Calculated properties

Crystal & Symmetry & System & Theory & Result & measured \\
\hline
orthorhombic NbW$_{2}$C$_{2}$N & No. 38 & - & PBEsol & length of lattice vector a 2.834 Å; unit cell dimension b 8.747 Å; c lattice constant 5.052 Å; density 13.22 g cm⁻³; mean nearest-neighbor separation 2.191 Å & - \\
monoclinic ordered Cd$_{0.25}$Hg$_{0.25}$Zn$_{0.5}$S & No. 8 & - & HSE06 & length of lattice vector a 14.76 Å; unit cell dimension b 3.987 Å; c lattice constant 6.962 Å; density 5.228 g cm⁻³; mean nearest-neighbor separation 2.403 Å; conventional-cell β 117.5 ° & - \\
tetragonal Fe$_{5}$SiAs & No. 123 & biaxial ε$_{∥}$ = -1%, (001) plane & PBEsol & length of lattice vector a 3.667 Å; c lattice constant 6.175 Å; density 7.645 g cm⁻³; mean nearest-neighbor separation 2.383 Å; shortest Si–neighbor distance in the first coordination shell 2.429 Å; longest center-to-vertex distance in the Si coordination polyhedron 2.593 Å & - \\
trigonal ZrSnS$_{2}$Te$_{2}$ & No. 156 & +1.5% uniaxial deformation along [11$\bar{2}$0] & rVV10 & length of lattice vector a 3.914 Å; c lattice constant 12.59 Å; density 5.210 g cm⁻³; mean nearest-neighbor separation 2.737 Å; shortest Sn–neighbor distance in the first coordination shell 2.670 Å; longest center-to-vertex distance in the Sn coordination polyhedron 2.975 Å & - \\
enargite-type copper thiophosphate & - & - & r²SCAN & length of lattice vector a 7.221 Å; unit cell dimension b 6.290 Å; c lattice constant 6.038 Å; density 4.237 g cm⁻³; mean nearest-neighbor separation 2.155 Å; shortest S–neighbor distance in the first coordination shell 2.081 Å & a = 7.289, b = 6.334, c = 6.083 Å (single crystal, 296 K, single-crystal XRD, on the paper's own axes) \\
MgTaN2 & R-3m & - & r²SCAN & length of lattice vector a 3.044 Å; c lattice constant 15.50 Å; density 9.340 g cm⁻³; mean nearest-neighbor separation 2.171 Å; average nearest-neighbor distance around Ta (CN = 6) 2.162 Å & - \\
orthorhombic indium vanadate & - & - & r²SCAN & length of lattice vector a 5.745 Å; unit cell dimension b 8.523 Å; c lattice constant 6.645 Å; density 4.691 g cm⁻³; mean nearest-neighbor separation 1.776 Å; shortest V–neighbor distance in the first coordination shell 1.659 Å & a = 5.765, b = 8.542, c = 6.592 Å (on the paper's own axes); InVO4 (phase not stated): density 4.61 g/cm³ (crystalline phase) \\
tetragonal RbNa$_{2}$SbO$_{4}$ & No. 121 & biaxial ε$_{∥}$ = +3%, (001) plane & r²SCAN & length of lattice vector a 6.130 Å; c lattice constant 7.440 Å; density 3.768 g cm⁻³; mean nearest-neighbor separation 2.150 Å; shortest Rb–neighbor distance in the first coordination shell 2.968 Å; longest center-to-vertex distance in the Rb coordination polyhedron 3.082 Å & - \\
HfPdGe & P63mc & - & r²SCAN & length of lattice vector a 4.269 Å; c lattice constant 6.628 Å; density 11.35 g cm⁻³; mean nearest-neighbor separation 2.613 Å & - \\
orthorhombic KHg$_{2}$AlS$_{4}$ & No. 23 & - & r²SCAN & length of lattice vector a 6.452 Å; unit cell dimension b 7.592 Å; c lattice constant 8.538 Å; density 4.729 g cm⁻³; mean nearest-neighbor separation 2.435 Å; average nearest-neighbor distance around Hg (CN = 2) 2.374 Å & - \\
NbMo2RuN4 & P3m1 & - & PBEsol & length of lattice vector a 2.873 Å; c lattice constant 11.20 Å; density 9.166 g cm⁻³; mean nearest-neighbor separation 2.125 Å & - \\
orthorhombic Ta$_{3}$Ru$_{4}$Cu & No. 47 & - & r²SCAN & length of lattice vector a 3.229 Å; unit cell dimension b 4.309 Å; c lattice constant 8.632 Å; density 13.97 g cm⁻³; mean nearest-neighbor separation 2.624 Å; shortest Cu–neighbor distance in the first coordination shell 2.692 Å & - \\